Computed values

Ca₄IrO₆ [R3̄c, no. 167] was studied in vdW-DF-C09, where its largest local magnetic moment (spin contribution) equals 0.539 μB. In experiments on Ca4IrO6 (R-3c), the ordered moment is 0.42 μB (for Ir, taking the moments' arrangement from a calculation, at 4 K, by neutron diffraction, on a powder). Within mBEEF, CrAl [Pnma, no. 62] (remark: doubtful) is found to have a largest local magnetic moment (spin contribution) of 2.511 μB. Cr₃Mn₃O₈ [C2/m, no. 12] was studied in vdW-DF-C09 (remark: not the ground state; doubtful: the moment doesn't fit the electron count, so bands are partly filled on this k-mesh), where its largest local magnetic moment (spin contribution) equals 4.475 μB. A substitutional rhenium impurity at the hafnium site (Re(Hf)) in cotunnite hafnia [Pnma, no. 62] (substitution level 1/8) was studied in r²SCAN+D3(BJ)-ATM (remark: doubtful: differences from other cells or methods may come from unequal k-meshes, smearings or other settings), where its largest local magnetic moment (spin contribution) equals 1.655 μB. Cd₂Mn₃O₈ [C2/m, no. 12] was studied in r²SCAN (remark: not the ground state), where its largest local magnetic moment (spin contribution) equals 2.687 μB. Within r²SCAN, a (1 0 0)-oriented surface of CrSnO₄ [I4̄m2, no. 119] (5.7 Å thin film) is found to have a largest local magnetic moment (spin contribution) of 2.013 μB, a N(E) within ~0.2 eV of EF of 0.249 states/eV per atom and a spin polarization around the Fermi energy of 100 %. Within optB86b-vdW, an ultrathin sheet of lithium hexachloroiridate(IV) [R3̄, no. 148] (number of layers: 2) (remark: doubtful: the smearing may have much effect on the result) is found to have a largest local magnetic moment (spin contribution) of 0.597 μB. Within rVV10, V₂MnBr₆ [C2/m, no. 12] (remark: not the ground state) is found to have a largest local magnetic moment (spin contribution) of 4.536 μB. Within TASK, BaMnPtO₆ [P312, no. 149] is found to have a largest local magnetic moment (spin contribution) of 2.872 μB. Within MS-PBEl, Na4NpO5 [I4/m] is found to have a largest local magnetic moment (spin contribution) of 1.128 μB. Mn₃CoSe₄ [P4̄3m, no. 215] was studied in HSE06 (remark: not the ground state; doubtful), where its largest local magnetic moment (spin contribution) equals 4.383 μB. A (1 0 0)-oriented surface of Cs₂CuMnCl₆ [I4/mmm, no. 139] (3.6 Å thin film) was studied in r²SCAN+rVV10, where its largest local magnetic moment (spin contribution) equals 3.740 μB. GdTl₉Te₆ [I4/m, no. 87] was studied in HSE06+SOC, where its largest local magnetic moment (spin contribution) equals 6.850 μB and its largest single-atom μ_orb (magnitude) equals 0.012 μB. Within PBEsol+SOC, LiHoSe₂ [R3̄m, no. 166] is found to have a largest local magnetic moment (spin contribution) of 3.573 μB and a largest single-atom μ_orb (magnitude) of 3.521 μB. Ca₄SmB₃O₁₀ [Cm, no. 8] was studied in PBEsol+SOC, where its largest local magnetic moment (spin contribution) equals 4.926 μB and its largest single-atom μ_orb (magnitude) equals 1.837 μB. Within PBEsol, KFeSSe [P2] (remark: doubtful: it relaxed to a cell whose proportions differ from the given one's by over 8%) is found to have a largest local magnetic moment (spin contribution) of 2.560 μB.